First-principles data

According to N12, tetragonal AuPtPd2 [#123] (remark: without LO-TO splitting) has a highest phonon wavenumber at q = 0 (without LO–TO splitting) of 195 1/cm. At the DFT-PBEsol level, ZnHgTeSe [Cm] (remark: without LO-TO splitting) shows a highest phonon wavenumber at q = 0 (without LO–TO splitting) of 205 1/cm. At the DFT-PBEsol level, HfTiZnIn [P4mm] (+1.2% biaxial strain in the (001) plane) (remark: doubtful: differences from other cells or methods may come from unequal k-meshes, smearings or other settings; without LO-TO splitting) shows a highest phonon wavenumber at q = 0 (without LO–TO splitting) of 223 1/cm. According to BEEF-vdW, rhombohedral SnMg4Se2Te3 [#160] (+2% biaxial strain in the (0001) plane) (remark: without LO-TO splitting) has a highest phonon wavenumber at q = 0 (without LO–TO splitting) of 268 1/cm. At the DFT-HSE06 level, tetragonal Pt2W [#139] (on the lattice of TaPt2) (remark: without LO-TO splitting) shows a highest phonon wavenumber at q = 0 (without LO–TO splitting) of 160 1/cm. According to PET-OMat-S (machine-learned potential), monoclinic GaKBr3 [#12] (remark: without LO-TO splitting) has a highest phonon wavenumber at q = 0 (without LO–TO splitting) of 296 1/cm. At the PBEsol+D3(BJ) level, hcp Ar [P63/mmc] (at 2 GPa) (remark: without LO-TO splitting) shows a highest phonon wavenumber at q = 0 (without LO–TO splitting) of 133 1/cm. At the BEEF-vdW level, rhombohedral Hf3O [#167] (remark: without LO-TO splitting) shows a highest phonon wavenumber at q = 0 (without LO–TO splitting) of 434 1/cm. According to MACE-MPA-0 (machine-learned potential), tetragonal AuV [#129] (at 4 GPa) (remark: without LO-TO splitting) has a highest phonon wavenumber at q = 0 (without LO–TO splitting) of 180 1/cm. According to DFT-r2SCAN, tetragonal Al3PSb2 [#119] (-0.5% biaxial strain in the (110) plane) (remark: without LO-TO splitting) has a highest phonon wavenumber at q = 0 (without LO–TO splitting) of 390 1/cm. At the r²SCAN+rVV10 level, trigonal MnTe2 [#164] (remark: without LO-TO splitting) shows a highest phonon wavenumber at q = 0 (without LO–TO splitting) of 228 1/cm. As measured, MnTe2 (Pa-3) has a highest zone-centre phonon of 183 cm⁻¹ (single crystal, polarised Raman scattering). At the MACE-MPA-0 (machine-learned potential) level, AlB2-type VB2 (remark: without LO-TO splitting) shows a highest phonon wavenumber at q = 0 (without LO–TO splitting) of 891 1/cm. At the DFT-HSE06 level, rhombohedral MnNa3H6 [#148] (-1.2% biaxial strain in the (11-20) plane) (remark: without LO-TO splitting) shows a highest phonon wavenumber at q = 0 (without LO–TO splitting) of 1778 1/cm. According to DFT-r2SCAN, orthorhombic CdMg2O3 [#71] (remark: without LO-TO splitting) has a highest phonon wavenumber at q = 0 (without LO–TO splitting) of 527 1/cm. At the PET-OMat-S (machine-learned potential) level, monoclinic In2AlAs2Bi [#8] (on the lattice of In2AlAs2Sb) (remark: without LO-TO splitting) shows a highest phonon wavenumber at q = 0 (without LO–TO splitting) of 336 1/cm. At the N12 level, cubic AgRb2AsF6 [#225] (on the lattice of Rb2NaAsF6) (remark: without LO-TO splitting) shows a highest phonon wavenumber at q = 0 (without LO–TO splitting) of 507 1/cm.